When RaHfS3 [Pm-3m] is calculated with r2SCAN+rVV10, the average volume per atom is 25.1 A^3/atom.

We ran DFT-r2SCAN on La2NiB10 [Pbam] and found that its average volume per atom is 10.4 A^3/atom.

When Ba3NiO5 [I4/mcm] is calculated with r2SCAN+U, the average volume per atom is 17.0 A^3/atom.

We ran r2SCAN+U on SrMoO3 [Ibam] and found that its average volume per atom is 12.9 A^3/atom.

When ScZr2Au [P4mm] is calculated with DFT-r2SCAN, the average volume per atom is 21.7 A^3/atom.

We ran DFT-r2SCAN on Ga5O7(OH) [P6_3mc] and found that its average volume per atom is 9.5 A^3/atom.

When La2ScRh4Ga3 [P-4m2] is calculated with DFT-r2SCAN, the average volume per atom is 19.4 A^3/atom.

Measurements on Th2Fe17 (R-3m) find a volume of 13.95 Å³/atom (diffraction). We ran DFT-r2SCAN on Th2Fe17 [R-3m] and found that its average volume per atom is 14.1 A^3/atom.

When Ti4Nb3Pt2 [P-3m1] is calculated with DFT-r2SCAN, the average volume per atom is 16.2 A^3/atom.

We ran DFT-r2SCAN on MnNi6In [P4/mmm] and found that its average volume per atom is 11.9 A^3/atom.

When Mn2ScSe3 [C2/m] is calculated with DFT-r2SCAN, the average volume per atom is 20.2 A^3/atom.

When Rb2LiYbCl6 [Fm-3m] is calculated with r2SCAN+rVV10, the average volume per atom is 26.3 A^3/atom.

We ran DFT-r2SCAN on Dy3Au3Sb4 [I-43d] and found that its average volume per atom is 24.1 A^3/atom.

When Fr2YAgF6 [Fm-3m] is calculated with DFT-r2SCAN, the average volume per atom is 20.1 A^3/atom.

When Eu5Mn2O12 [C2/m] is calculated with DFT-r2SCAN, the average volume per atom is 13.2 A^3/atom.

We ran DFT-r2SCAN on ZrV2Se4 [Cm] and found that its average volume per atom is 21.1 A^3/atom.

We ran r2SCAN+U on NaUO2Cl2 [Amm2] and found that its average volume per atom is 23.8 A^3/atom.

We ran r2SCAN+U on K5Ti2F12 [P1] and found that its average volume per atom is 17.8 A^3/atom.

When RbCdRuBr6 [C2] is calculated with r2SCAN+rVV10, the average volume per atom is 32.7 A^3/atom.

In the lab, CoSn2 (I4/mcm) shows a volume of 18.42 Å³/atom (diffraction). We ran DFT-r2SCAN on CoSn2 [C2/m] and found that its average volume per atom is 19.4 A^3/atom.

When C16H12Cl2F2N2 [P21/c] is calculated with r2SCAN+rVV10, the average volume per atom is 10.3 A^3/atom.

When NbNi2B2 [Cmc2_1] is calculated with DFT-r2SCAN, the average volume per atom is 9.7 A^3/atom.

When V2WSi6 [C222] is calculated with DFT-r2SCAN, the average volume per atom is 12.8 A^3/atom.

When Li14Tc2N9 [P-3] is calculated with DFT-r2SCAN, the average volume per atom is 10.1 A^3/atom.